Calculated properties

CrAg$_6$SiO$_8$ (I4$_1$/amd) was studied in r²SCAN, where its volume equals 13.8 Å³/atom.
AgC2N3 (Pnma) was studied in r2SCAN+rVV10, where its volume equals 13.7 Å³/atom. Experiment gives it a volume of 14.53 Å³/atom (diffraction).
Within r²SCAN, K$_2$NaN$_3$H$_6$ (P4$_2$/m) is found to have a volume of 12.5 Å³/atom. Experiment gives it a volume of 12.64 Å³/atom (diffraction).
LuAsO$_4$ (I4$_1$/amd) was studied in r²SCAN, where its volume equals 12.6 Å³/atom. Measurements on LuAsO4 (I41/amd) find a volume of 12.53 Å³/atom (diffraction).
bismuth indium selenide (BiInSe$_3$) (Cmc2$_1$) was studied in r2SCAN+rVV10, where its volume equals 28.0 Å³/atom.
Tb2S3 (Pnma) was studied in r²SCAN, where its volume equals 21.8 Å³/atom.
Within r2SCAN+U, Fe2P2O7 (P-1) is found to have a volume of 11.2 Å³/atom. When it is measured, the volume is 11.12 Å³/atom (diffraction).
Within r²SCAN, InAlO2 (R-3m) is found to have a volume of 11.7 Å³/atom.
Zr2CS MAX phase (P63/mmc) was studied in r²SCAN, where its volume equals 15.5 Å³/atom. In the lab, it shows a volume of 15.12 Å³/atom (diffraction).
Within r2SCAN+rVV10, strontium lanthanum phosphide (Sr$_3$LaP$_3$) (P2$_1$3) is found to have a volume of 27.6 Å³/atom.
Within r²SCAN, tetragonal TiCaO$_3$ perovskite is found to have a volume of 11.2 Å³/atom. In the lab, TiCaO3 (I4/mcm) shows a volume of 11.76 Å³/atom (298 K, diffraction).
magnesium rhodium phosphide (Mg$_4$Rh$_7$P$_6$) (Im-3m) was studied in r²SCAN, where its volume equals 14.2 Å³/atom. When Mg4Rh7P6 (Im-3m) is measured, the volume is 14.18 Å³/atom (diffraction).
Within r²SCAN, MgCuP$_4$O$_{12}$ (C2/c) is found to have a volume of 11.6 Å³/atom.
CsAgCl3 (I4/mmm) was studied in r2SCAN+rVV10, where its volume equals 26.8 Å³/atom. Experimentally, it has a volume of 28.23 Å³/atom (diffraction).
Within r²SCAN, magnesium tantalum oxide (Mg$_3$Ta$_2$O$_8$) (Cmce) is found to have a volume of 12.0 Å³/atom.
In2S3 (Cmc21) was studied in r2SCAN+rVV10, where its volume equals 23.8 Å³/atom. In the lab, In2S3 (R-3c) shows a volume of 21.83 Å³/atom (diffraction).
calcium chromium fluoride (CaCr$_2$F$_{10}$) (C2) was studied in r2SCAN+U, where its volume equals 14.8 Å³/atom.
Within r²SCAN, Pr$_3$SbO$_7$ (Cmcm) is found to have a volume of 14.7 Å³/atom.
Within r2SCAN+rVV10, calcium yttrium telluride (CaY$_2$Te$_4$) (P2/m) is found to have a volume of 34.2 Å³/atom.
VBa$_2$OF$_6$ (Cc) was studied in r2SCAN+U, where its volume equals 15.3 Å³/atom.
Within r2SCAN+U, BaSrNiWO6 (F-43m) is found to have a volume of 12.8 Å³/atom.
Within r²SCAN, PbTm2S4 (Pnma) is found to have a volume of 23.8 Å³/atom.
Within r2SCAN+rVV10, Ge$_2$S$_3$ (Pnma) is found to have a volume of 20.7 Å³/atom.
magnesium zinc sulfide (MgZn$_4$S$_5$) (P3m1) was studied in r²SCAN, where its volume equals 20.2 Å³/atom.
Within r2SCAN+U, nickel gold fluoride (NiAuF$_6$) (R-3) is found to have a volume of 12.5 Å³/atom.
titanium molybdenum nitride (Ti$_3$MoN$_4$) (Pm-3m) was studied in r²SCAN, where its volume equals 9.6 Å³/atom.
Within r2SCAN+rVV10, SmSI (R-3m) is found to have a volume of 32.6 Å³/atom. As measured, it has a volume of 32.46 Å³/atom (diffraction).
Within r²SCAN, sodium platinum oxide (NaPt$_3$O$_4$) (Pm-3n) is found to have a volume of 11.6 Å³/atom. In the lab, NaPt3O4 (Pm-3n) shows a volume of 11.51 Å³/atom (diffraction).
Within r²SCAN, brezinaite (Cr$_3$S$_4$) is found to have a volume of 16.7 Å³/atom. Experimentally, Cr3S4 (C2/m) has a volume of 15.71 Å³/atom (diffraction).
SbN$_2$F$_5$ (Immm) was studied in r2SCAN+rVV10, where its volume equals 16.3 Å³/atom.
CaS$_2$C$_2$N$_2$ (C2/c) was studied in r²SCAN, where its volume equals 17.3 Å³/atom. In the lab, it shows a volume of 17.37 Å³/atom (diffraction).
Within r²SCAN, copper vanadium oxide (CuV$_3$O$_8$) (P-1) is found to have a volume of 12.6 Å³/atom.